DFT results

tetragonal BaSiN₂ (space group No. 122), +2.4% (110) biaxial strain | r2SCAN | strain component in the direction normal to (110) -2.822 %
monoclinic Sb₄S₅ (space group No. 4) | TASK (remark: doubtful) | electron effective mass m* 1.15 m_0
La2Br4ICl (space group Amm2), +1.2% shear strain between [010] and [100] | r2SCAN | static dielectric constant ε0 8.7
orthorhombic CuNb₃ (space group No. 65) | PBEsol | Voigt-Reuss-Hill Poisson ratio ν_VRH 0.370 | isotropic aggregate VP 5.247 km s⁻¹ | transverse elastic wave velocity in the polycrystal 2.385 km s⁻¹ | elastic Debye temperature θD 317.3 K
orthorhombic ordered Cs₀.₅Rb₀.₅Mg₀.₂₅Cd₀.₇₅P (space group No. 42) | HSE06 (remark: doubtful: it includes the strain energy of another functional's geometry) | ΔH_mix relative to CsRbMg₂P₂ (P4mm) and CsRbCd₂P₂ (P4mm) -3.575 meV/atom
copper (Cu), uniaxial strain ε = +2% along [001] | r2SCAN+D3(BJ)-ATM | calculated E_gap 0.00 eV [measured: unstrained Cu (Fm-3m): band gap = 0 eV (a metal, no gap)]
BaMn2Sb2 (space group I4/mmm), +2% uniaxial strain along [100] | PBEsol+SOC (remark: not the ground state) | net spin moment 1.42 Bohr magnetons per atom
monoclinic ordered Cs₀.₅K₀.₅AsO₂ (space group No. 5), lattice parameters set to CsKSb₂O₄ values | TASK | calculated E_gap 3.59 eV
monoclinic ordered AgBSe₀.₅Te₁.₅ (space group No. 5), -1.5% (001) biaxial strain | PBEsol (remark: doubtful) | static dielectric constant ε0 12.8
trigonal Zr₂HfSiC₄ (space group No. 156), +0.75% (112̄0) biaxial strain | r2SCAN (remark: doubtful) | one-third of the trace of the high-frequency dielectric tensor 12.45 | n_avg (long-wavelength limit, mean over directions) 3.528
Ni2AuAg3 (space group P4/mmm) | HSE06 | calculated E_gap 0.00 eV
monoclinic SbAsV₂O₈ (space group No. 3) | r2SCAN | average volume per atom 16.2 Å³/atom
zinc-blende ZnS (space group F-43m) | PBEsol | average volume per atom 19.2 Å³/atom [measured: volume = 20.51 Å³/atom (diffraction)]
tetragonal ordered GaP₀.₈Sb₀.₂ (space group No. 82) | PBEsol0 | calculated E_gap 2.57 eV
orthorhombic Al₃Cu₂Pt (space group No. 65) | PBEsol | average volume per atom 13.4 Å³/atom
monoclinic AgNi₃ (space group No. 12) | EAM (force field) | highest zone-center phonon frequency of the computed cell 280.4 cm^-1
tetragonal PdRuTi₄ (space group No. 123), -3% (001) biaxial strain | HSE06 | lowest ω_opt(Γ) (< 0 if imaginary) 98.61 cm^-1
rhombohedral ordered Ga₀.₇₅Al₀.₂₅As₀.₇₅Sb₀.₂₅ (space group No. 160), under +3.6% shear between [0001] and [11̄00] | r2SCANh | calculated E_gap 0.77 eV
chalcopyrite zinc silicon phosphide (space group No. 122), uniaxial strain ε = +0.8% along [100] | HSE06 | average volume per atom 19.1 Å³/atom
orthorhombic ordered In₀.₂₅Al₀.₇₅N (space group No. 38), +1.5% (001) biaxial strain | HSE06 | calculated direct band gap 3.159 eV
tetragonal SnPd₅Y (space group No. 123) | PET-OMAD-S (machine-learned potential) | lowest ω_opt(Γ) (< 0 if imaginary) 94.33 cm^-1
CsLuSe2 (space group P63/mmc) | B3PW91 | calculated E_gap 3.12 eV
MgHg2ZnO4 (space group Cm) | MACE-MPA-0 (machine-learned potential) | ΔEf -1.23 eV/atom
trigonal Sc₂CH₂ (space group No. 164), +1% (0001) biaxial strain | PBEsol | calculated E_gap 0.00 eV
orthorhombic indium (In) (space group No. 63) | PBEsol | average volume per atom 25.8 Å³/atom [measured: In (I4/mmm): volume = 26.14 Å³/atom (diffraction)]
Ga2Se2Te (space group I41md), -4.5% biaxial strain in the (110) plane | PBEsol | calculated E_gap 1.31 eV
Sr2SnS3Se (space group Ama2) | PBEsol0+SOC | average volume per atom 27.2 Å³/atom
orthorhombic strontium peroxide (SrO₂) (space group No. 63) | PBEsol | lowest ω_opt(Γ) (< 0 if imaginary) 105.1 cm^-1
MgIn2PbCl6 (space group R3) | r2SCAN | ΔEf -1.42 eV/atom
stannite-type copper manganese tin sulfide | PBEsol (remark: without LO-TO splitting) | maximum zone-center phonon frequency (no LO-TO splitting) 330 cm^-1
monoclinic Pd₃CaSr₂Si₆ (space group No. 12) | LDA | N(E) within ~0.4 eV of EF 0.305 states/eV per atom
BaCaAu2P2 (space group P-3m1) | r2SCAN (remark: without LO-TO splitting) | maximum zone-center phonon frequency (no LO-TO splitting) 209 cm^-1